DFT results

Within r²SCAN, a neutral P-on-Ga antisite (site 2 of 6) in Ga6Al2P7As in P3m1 (48-atom cell, from the pure elements) is found to have a defect formation energy of 3.05 eV. C6LiNa5 in Imm2 was studied in r²SCAN, where its computed band gap equals 3.76 eV. Ge3Ni2Pt2Si in I4mm was studied in GGA-PBEsol, where its density equals 11.16 g/cm³, its mean distance to the nearest neighbour equals 2.437 Å, its lattice constant a equals 4.748 Å, its lattice constant c equals 9.948 Å, its mean distance from Si to its 10 nearest neighbours equals 2.655 Å and its mean distance from Ge to its 10 nearest neighbours equals 2.660 Å. Within GGA-PBEsol, a neutral Sn vacancy (next to 3 Ge and 1 Si) in Sn2SiGe7 in Cm (30-atom cell, from the pure elements) is found to have a defect formation energy of 2.43 eV. N3ScZr2 in Immm was studied in GGA-PBEsol, where its density equals 6.437 g/cm³, its mean distance to the nearest neighbour equals 2.252 Å, its lattice constant a equals 3.198 Å, its lattice constant b equals 4.522 Å, its lattice constant c equals 9.612 Å and its mean distance from Zr to its 6 nearest neighbours equals 2.267 Å. A neutral Al vacancy (site 3 of 5) in WMoAl10 in P312 (36-atom cell) was studied in r²SCAN, where its mean outward shift of the defect site's first shell of neighbours equals -0.021 Å and its largest shift of a host atom equals 0.130 Å. Within GGA-PBEsol, a Ni2Sc2Sn(100) slab in P4/mbm (3.5 Å thick film) is found to have a surface energy of 1.62 J/m². Within PBE+D3(BJ), I_Se in SSeSn in P2_1/m (site fraction 1/8) is found to have a computed widest gap near the Fermi level of 0.550 eV and a computed gap between filled and empty levels of 0.000 eV. In experiments on SSeSn (alloy, P-3m1), the band gap is 1.59 eV (nanostructure, diffuse reflectance). Within PBE+D3(BJ), MoS4V in P-6m2 is found to have a lattice constant a of 3.143 Å and a lattice constant c of 11.81 Å. A sheet of TaSTe in R3m (3 layers) was studied in r²SCAN, where its density of states within about 0.2 eV of the Fermi level equals 0.694 states/eV per atom. Within GGA-PBEsol, the (100) surface of RuO2 in P42/mnm (6.7 Å film) is found to have a surface energy of 1.68 J/m². a RuSiTi(001) slab in Pnma (14.5 Å thick film) was studied in r²SCAN, where its work function equals 3.55 eV. Within HSE, GeO4Si in Pmn2_1 is found to have a computed band gap of 4.93 eV. Within DFT-LDA, the (010) surface of TiGeSi in Imm2 (5.2 Å film) is found to have a work function of 4.47 eV. an AsNb2P(100) slab in Imm2 (8.4 Å thick film) was studied in PW91, where its work function equals 4.37 eV. A sheet of ZrSeTe (under -2% of biaxial strain in its plane) was studied in GGA-PBEsol, where its density of states within about 0.4 eV of the Fermi level equals 0.262 states/eV per atom. a β-AlPt(110) slab (6.5 Å thick film) was studied in GGA-PBEsol, where its computed band gap equals 0.00 eV. Experimentally, bulk AlPt (P213) has a band gap of 0 eV (a metal, no gap). A two-dimensional structure of BiMnSbTe4 in R3m (1 ML) was studied in DFT-LDA (remark: doubtful), where its electron affinity equals 4.14 eV. Within HSE, the (11-20) surface of Zr2IrAuSn2 in R3m (6.8 Å film) is found to have a computed band gap of 0.00 eV. NbSe8W3 in Pmm2 was studied in DFT-LDA, where its density of states within about 0.4 eV of the Fermi level equals 0.258 states/eV per atom. Within PET-OMat-S (machine-learned potential), a two-dimensional structure of Al4GaInSe3Te3 is found to have an energy of formation of -0.52 eV per atom. a SSeZn2(11-20) slab in P3m1 (7.8 Å thick film) was studied in GGA-PBEsol, where its mean distance to the nearest neighbour equals 2.303 Å, its distance between the film's outermost nuclei equals 6.388 Å and its shortest distance between two atoms equals 2.240 Å. Within GGA-PBEsol, W_Ta in Ge6NbTa2 in C222 (site fraction 1/8) (remark: doubtful: it includes the strain energy of another functional's geometry) is found to have a substitution energy of 1.08 eV. a CSi3(100) slab in Fmm2 (6.8 Å thick film) was studied in PET-OMat-S (machine-learned potential), where its surface energy equals 1.23 J/m².